First-principles data

Compound; Space group; Case; measured; Theory; Volume [Å³/atom]
trigonal CdGe2SiTe5; P3m1; -; -; LDA; 25.8
nitratine (NaNO3); R-3c; at 2 GPa; NaNO3 (R-3c) at ambient pressure: volume 12.50 Å³/atom (diffraction); PBEsol; 11.7
CdCrTe2; R3m; -; -; PET-OMat-S (machine-learned potential); 33.2
Ag3In2Sn; P4/mmm; -; -; r2SCAN; 20.9
orthorhombic Ta3CN2; Amm2; uniaxially strained by +0.8% along [100]; -; PBEsol; 11.5
cubic PbTiO3; Pm-3m; -; PbTiO3 (P4mm): volume 12.66 Å³/atom (90 K, diffraction); LDA+U; 11.9
orthorhombic Mn2FeNi3; Pmmm; uniaxially strained by -1% along [100]; -; MEAM (force field); 11.6
monoclinic TaSi3C4; Cm; -; -; PBEsol; 10.7
monoclinic Sn2Cd2SSe3; Pm; -; -; LDA; 23.4
LiAsO3; R-3c; -; LiAsO3 (R-3): volume 9.48 Å³/atom (diffraction); PBEsol; 11.0
orthorhombic CaCd2; Imma; -; -; PBEsol; 25.3
L12 ScAl3; Pm-3m; -; -; r2SCAN; 17.0
tetragonal Sr2RuSnO6; I4/m; -; -; PBE; 13.2
monoclinic In3BN4; Pm; -; -; PBE; 13.3
triclinic Ge2BiSbTe5; P1; ordering with P1 symmetry, 33% of pairs unlike; -; PET-MAD-S 1.6 (machine-learned potential); 32.9
tetragonal Cu2PbTiO4; I-4m2; -; -; PBE; 13.2
tetragonal HfSn3S8; I-42m; -; -; PBE; 22.2
In2NP; P3m1; -; -; PBEsol; 20.1
Ba2PTaO6; P4/mmm; -; -; LDA; 13.1
rhombohedral YFe3; R-3m; (0001) in-plane biaxial strain of -2%; -; PET-OMat-S (machine-learned potential); 14.6
Pd; -; -; volume 14.71 Å³/atom (diffraction); GFN1-xTB (tight binding); 15.8
cubic Laves phase SrPd2; Fd-3m; -; volume 19.97 Å³/atom (diffraction); PET-MAD-S 1.6 (machine-learned potential); 20.2
LiHgP; F-43m; +1% biaxial strain in the (111) plane; -; LDA; 18.3
Ge3SiC; R3m; -; -; GFN1-xTB (tight binding); 19.4